DFT results

BiSb5Te9, nanosheet, -1% uniaxial strain in its plane, at right angles to a shortest lattice vector
functional: HSE06@PBE
calculated bandgap: 1.1 eV

CuSe [Pmmn, no. 59]
functional: LDA
E_f: 0.0 eV atom⁻¹
experimental value: CuSe (α, P63/mmc): formation enthalpy = -39.5 kJ/mol (298.15 K, direct synthesis calorimetry)

Cs2Au2Zr2PN3 [Fmm2]
functional: HSE06@PBE
calculated lowest direct bandgap: 1.238 eV

AlGaSc2O6 [R3, no. 146]
functional: RPBE
cell volume per atom: 11 Å3/atom

BiCs3 [Fm-3m, no. 225]
functional: GGA-PBEsol
density ρ: 5.193 g/cm3
mean nearest-neighbor separation: 3.981 Å
unit-cell edge length a: 9.195 Å
average nearest-neighbor distance at the 8-coordinate Cs site: 3.981 Å
experimental value: density = 4.92 g/cm³ (β), a = 9.31 Å (powder, X-ray diffraction)

CaSrTi2O6 [P4/mmm]
functional: HSE
calculated bandgap: 3.3 eV

InGaN2 [P-4m2]
functional: GW (G0W0 from PBE)
calculated bandgap: 0.7 eV
experimental value: In0.5Ga0.5N (alloy, wurtzite, P63mc): band gap = 1.75 eV (film, 295 K, optical absorption)

In3GaO6 [R3], -2% biaxial strain in the (0001) plane
functional: GGA-PBEsol
unit-cell edge length a: 5.285 Å
c-axis length: 14.52 Å
density ρ: 7.236 g/cm3
mean nearest-neighbor separation: 2.032 Å
shortest In–X distance (X in the first shell): 2.093 Å
first-shell In bond distance (max.): 2.260 Å

Al8Co4Y [I4/mmm, no. 139]
functional: GGA-PBE
remark: doubtful
D(E) averaged from about 0.4 eV below to about 0.4 eV above EF: 0.676 states/eV per atom

CdI2, sheet, +2% biaxial strain in its plane
functional: WC
mh* (harmonic average over directions): 0.659 m_0

cubic LuH2
functional: MS2
cell volume per atom: 10 Å3/atom
experimental value: volume = 10.62 Å³/atom (diffraction)

OsSe2 [Pnnm, no. 58]
functional: HSE03
calculated lowest direct bandgap: 1.031 eV